chalcopyrite ZnSiP2 (I-42d) was studied in PBEsol, where its bulk modulus equals 93 GPa. In the lab, it shows a bulk modulus of 97.5 GPa (powder). Within PET-OMat, Reuss's bound at 300 K, on a structure that the potential relaxed and DFT didn't, tetragonal Mn₇SiO₁₂ (I4₁/acd, no. 142) is found to have a bulk modulus of 155 GPa. Within optB88-vdW, V₂AlC MAX phase is found to have a bulk modulus of 172 GPa. In experiments on it, the bulk modulus is 201 GPa (MAX phase). orthorhombic Ca₂CuO₃ (calcium copper oxide) (Immm, no. 71) was studied in vdW-DF-cx, where its bulk modulus equals 121 GPa. Within r2SCAN, B2 MgAg (Pm3̄m, no. 221) is found to have a bulk modulus of 72 GPa. When it is measured, the bulk modulus is 64.8 GPa (beta', single crystal, 350 K, from single-crystal elastic constants). rutile TiO2 (P42/mnm) was studied in HSE06+D3, where its bulk modulus equals 255 GPa. As measured, it has a bulk modulus of 203 GPa (rutile, powder, isothermal, K' assumed 4, cubic anvil press XRD). antifluorite Be₂B (Fm3̄m, no. 225) was studied in PBEsol, where its bulk modulus equals 149 GPa. Experiment gives Be2B (Fm-3m) a bulk modulus of 126 GPa (ceramic, ultrasonic velocity). Within B3LYP, cubic Cr (Im3̄m, no. 229) is found to have a bulk modulus of 89 GPa. When it is measured, the bulk modulus is 160 GPa (298 K). Within LDA, NaCl-type SrO is found to have a bulk modulus of 104 GPa. Measurements on it find a bulk modulus of 88 GPa (ultrasonics). Within AM05, stibnite (Sb₂S₃) is found to have a bulk modulus of 20 GPa. Experimentally, it has a bulk modulus of 26.9 GPa. delafossite CoPdO₂ was studied in vdW-DF-cx, where its bulk modulus equals 226 GPa. When it is measured, the bulk modulus is 224 GPa (3-layer polytype, powder, high-pressure XRD to 10 GPa). monoclinic Ni₃Sn₄ intermetallic (C2/m, no. 12) was studied in r2SCAN+D4, where its bulk modulus equals 116 GPa. Rh was studied in SCAN, where its bulk modulus equals 294 GPa. Experimentally, Rh (Fm-3m) has a bulk modulus of 271.96 GPa. 3C-SiC was studied in OFR2, where its bulk modulus equals 216 GPa. Experiment gives it a bulk modulus of 227 GPa (3C, Raman). Within AM05, xenotime TmPO₄ is found to have a bulk modulus of 152 GPa. In the lab, TmPO4 (I41/amd) shows a bulk modulus of 144 GPa (zircon, 300 K, high-pressure XRD). Within r2SCAN, under hydrostatic pressure, hausmannite (Mn₃O₄) is found to have a bulk modulus of 140 GPa. In the lab, it shows a bulk modulus of 134 GPa (tetragonal spinel, powder, high-pressure XRD). Within HSE06, Reuss's bound, as under hydrostatic pressure, orthorhombic PbBi₂S₄ (lead bismuth sulfide) (Pnma, no. 62) (remark: it relaxed far from the starting structure) is found to have a bulk modulus of 24 GPa. Experimentally, it has a bulk modulus of 43.9 GPa (galenobismutite, single crystal, single-crystal X-ray diffraction). Within HSE06+D3, scheelite-type CaMoO₄ (I4₁/a, no. 88) is found to have a bulk modulus of 86 GPa. Experiment gives CaMoO4 (I41/a) a bulk modulus of 81.5 GPa (single crystal, 298 K, Reuss value from single-crystal elastic constants). Fe3Si (Fm-3m) was studied in r2SCAN0, where its bulk modulus equals 139 GPa. xenotime TbPO₄ was studied in BLYP, under hydrostatic pressure, where its bulk modulus equals 122 GPa. Within HSE06, monoclinic MnB₄ (manganese boride) (P2₁/c, no. 14) is found to have a bulk modulus of 289 GPa. As measured, MnB4 (P21/c) has a bulk modulus of 254 GPa (monoclinic, Peierls-distorted, synchrotron powder X-ray diffraction in diamond anvil cell). Within PBE, calcite-type CdCO₃ is found to have a bulk modulus of 89 GPa. In the lab, it shows a bulk modulus of 97 GPa (calcite structure, powder, 300 K, high-pressure energy-dispersive XRD). Within vdW-DF2, half-Heusler ZrCoSb is found to have a bulk modulus of 110 GPa. Measurements on ZrCoSb (F-43m) find a bulk modulus of 135 GPa. Within MS2, rutile FeF2 (P42/mnm) is found to have a bulk modulus of 106 GPa. Experiment gives it a bulk modulus of 99.6 GPa (rutile, isothermal, ultrasonic). beta-brass (CuZn) (Pm3̄m, no. 221) was studied in revPBE+D3, where its bulk modulus equals 145 GPa. In experiments on it, the bulk modulus is 116.2 GPa (298 K, adiabatic). NaLiHSiB3O8 (P21/c) was studied in r2SCAN+rVV10, where its bulk modulus equals 61 GPa. Within LAK, B2 YMg (Pm-3m) is found to have a bulk modulus of 46 GPa. When YMg (Pm-3m) is measured, the bulk modulus is 42 GPa (Voigt average from measured stiffnesses). gahnite (ZnAl₂O₄) was studied in r2SCAN, Reuss's bound at 300 K, where its bulk modulus equals 205 GPa. As measured, it has a bulk modulus of 201.7 GPa (gahnite, powder, isothermal, third-order Birch-Murnaghan, unusually high K' = 7.62). Within PBE+D3, wulfenite (PbMoO₄) (I4₁/a, no. 88) (remark: D3 may have made this false) is found to have a bulk modulus of 65 GPa. When it is measured, the bulk modulus is 72.4 GPa (wulfenite, single crystal, 298 K, adiabatic). Within r2SCAN+D3, rock-salt EuO is found to have a bulk modulus of 109 GPa. Experiment gives it a bulk modulus of 92 GPa. cubic Co₃O₄ (cobalt oxide) (Fd3̄m, no. 227) was studied in BLYP, where its bulk modulus equals 189 GPa. As measured, it has a bulk modulus of 190 GPa. V6O13 (C2/m) was studied in PBEsol, where its bulk modulus equals 183 GPa.